crystal; symmetry; system; theory; calculated band gap [eV]; lab value
Bi4Te3Se3; Pmn21; -; HSE; 1.02; -
tetradymite (Bi2Te2S); R-3m; -; HSE; 0.84; band gap 0.22 eV (polycrystal, from the Seebeck coefficient against temperature)
Rb2Pb2Se3; R3; -; r2SCAN+rVV10; 1.90; -
MnVS2; R-3m, #166; -; r²SCAN; 0.37; -
K3P7; R3c, #161; -; HSE; 2.97; -
Cs5Rb3Pt4; Pm, #6; start: r²SCAN; GW (G₀W₀@r2SCAN); 2.77; -
Cs2MgPuO6; I4/mmm, #139; -; HSE; 0.00; -
RbGeBr3; Imma, #74; -; r2SCAN+rVV10; 0.69; RbGeBr3 (perovskite): band gap 2.74 eV
Sr2Br3; P63mc, #186; -; HSEsol; 1.19; -
Ti5MoSb2; I4/mcm, #140; -; r²SCAN; 0.00; -
K2NaBP2; C2/m; -; HSE; 2.55; -
NiMn2FeO6; P1, #1; -; r²SCAN; 0.14; -
RbFeBrCl2; Ibam, #72; -; HSE; 3.40; -
WHBr2; Cmcm, #63; -; r2SCAN+U+rVV10; 2.98; -
Cs2Ag2TiS4; P42/mcm, #132; -; HSE; 2.38; optical gap 2.44 eV (at an unstated temperature, from optical measurements)
AlSbO4; P21212, #18; -; GGA-PBE; 1.78; -
BaMnBiSb; Imm2, #44; -; r²SCAN; 0.00; -
Mn2FeO6; Pc, #7; -; r2SCAN+U; 0.14; -
LiBeP; P4/nmm; -; HSE; 1.75; -
Ca(IO3)2; C2/c, #15; -; r²SCAN; 4.22; -
HgCl2; Pnma; -; r2SCAN+D4; 3.23; band gap 4.4 eV
V2Mo3Zn8Al7; I4/mmm, #139; -; r²SCAN; 0.00; -
GaNbMoO7; R3; -; r²SCAN; 4.10; -
Rb2CuTaSe4; F222, #22; -; HSE; 2.59; -